* CdHgSSe (P3m1), (11-20) surface, 4.2 Å film: DFT-HSE06 E_vac − E_CBM 3.47 eV
* CdZn2O3(010) slab (Imm2), film 5.1 angstroms in thickness: DFT-PBE surface energy γ 0.84 J m⁻²
* CaCoNiAs2(100) slab (I-4m2), film 4.0 angstroms in thickness: DFT-PBEsol surface energy γ 1.03 J m⁻²
* rock-salt YSb (Fm-3m), As substituting for Sb, 1 in 16: DFT-PBEsol electronic density of states near the Fermi level (within about 0.4 eV) 0.166 states/eV per atom
* RbKRhF6 (F-43m), F_i^{0} center, supercell of 36 atoms: DFT-PBE (remark: doubtful) electronic density of states near the Fermi level (within about 0.4 eV) 0.460 states/eV per atom, spin polarization ratio near the Fermi energy -75.41 %
* Ta2AsP(010) slab (Imm2), film 3.4 angstroms in thickness: DFT-PBE ionization potential 4.80 eV
* AlTaO4 (aluminum tantalate) (C2/m), (001) facet, film 6.2 angstroms in thickness: MACE-MPA-0 (machine-learned potential) surface energy γ 0.74 J m⁻²
* LiAg2 (P-3m1): RPBE V/N 17.8 A^3/atom
* MgCdSe2O8 (C2/m): DFT-PBE V/N 13.9 A^3/atom
* HgSiCSe (R3m), sheet, 1 layer: PBE+rVV10L work function Φ 4.08 eV
* Fe3Ni3Au2 (P2/m): PET-OMat-S (machine-learned potential) formation energy per atom 0.12 eV atom⁻¹
* FeS (iron(II) sulfide) (P4/nmm), 2D form, 5-layer-thick film: DFT (LDA) (remark: doubtful) work function Φ 5.09 eV
* Mn2FeSn(100) slab (Ama2), film 4.3 angstroms in thickness: DFT (LDA) work function Φ 4.43 eV
* MoGe (P6/mmm): revPBE calculated E_gap 0.00 eV
* Bi2AlRuO6 (R-3): SevenNet-l3i5 (machine-learned potential) formation energy per atom -1.48 eV atom⁻¹
* Ge3Si (P3m1), neutral Si-on-Ge antisite (site 6 of 6), 32-atom cell, Si-rich: MACE-MPA-0 (machine-learned potential) formation energy 0.06 eV
* Cu2CoSnS4 (I-42m): HSE03 calculated widest band gap in the vicinity of the Fermi level 1.311 eV, calculated energy gap between occupied and unoccupied states 1.311 eV, maximum site-projected spin moment 2.449 Bohr magnetons
* GaAlP2 (P3m1), (11-20) surface, 3.8 Å film: HSE06+D3(BJ) ionization potential 6.38 eV
* SbPbAsO6 (P312): MACE-MPA-0 (machine-learned potential) arithmetic mean of the Voigt and Reuss shear moduli 47.20 GPa, polycrystalline Young's modulus (Hill) 122.2 GPa, single-crystal elastic constant C11 224.5 GPa, single-crystal elastic constant C12 99.41 GPa, single-crystal elastic constant C13 48.90 GPa, single-crystal elastic constant C33 117.2 GPa
* ZnAl2O4 spinel (Fd-3m), neutral O interstitial, 28-atom cell, from the pure elements: DFT-PBEsol formation energy 2.85 eV
* Pt4Tl2Bi3I3 (Cm), 2D form, 1 ML: r²SCAN+D3(BJ) (remark: doubtful) E_vac − E_CBM 3.55 eV
* HfZr2SiO8 (I-4): RPBE calculated widest band gap in the vicinity of the Fermi level 4.160 eV, calculated energy gap between occupied and unoccupied states 4.160 eV
* zinc-blende indium phosphide (F-43m): DFT-PBE V/N 26.4 A^3/atom; vs measured: volume = 25.03 Å³/atom (diffraction)
* BiSb3Se3Te3 (Cm), P substituting for Se (site 2 of 3), 1 in 9: PBE+D3(BJ) substitution energy 1.20 eV
* HfTi3O8 (C222), neutral Ti vacancy (site 1 of 2), 36-atom cell: HSE03 calculated widest band gap in the vicinity of the Fermi level 2.494 eV, calculated energy gap between occupied and unoccupied states 0.103 eV, net μ_spin per cell 4 Bohr magnetons, maximum site-projected spin moment 0.963 Bohr magnetons
* beta-cristobalite silica(110) slab (I-42d), film 10.7 angstroms in thickness: PBE0@PBE ionization potential 9.97 eV; vs measured: SiO2 (amorphous): ionisation energy = 9.4 eV
* LaB5C (P4mm), (110) surface, 11.8 Å film: DFT-PBE work function Φ 4.52 eV
* LiMg6MnO8 (P4/mmm), V_O^{0} center (next to 2 Li and 4 Mg), 32 atoms per supercell, pure elements as reference: DFT-PBE (remark: doubtful: it includes the strain energy of another functional's geometry) formation energy 5.88 eV
* AlB3P4 (P-43m): DFT-r2SCAN Γ-point frequency of the computational cell's topmost phonon branch 707.2 cm⁻¹, ΔH_mix relative to BP (F-43m) and AlP (F-43m) 270.3 meV atom⁻¹
* CdI2-type GeI2 (P-3m1): HSE06@PBE calculated E_g^dir 2.605 eV; vs measured: band gap = 2.59 eV (optical measurement)
* SiGe2N4(010) slab (P21/m), film 4.5 angstroms in thickness: DFT-PBEsol E_vac − E_CBM 5.53 eV
* NaAlGe (P4/nmm), (100) surface, 6.3 Å film: DFT-PBEsol electronic density of states near the Fermi level (within about 0.2 eV) 0.305 states/eV per atom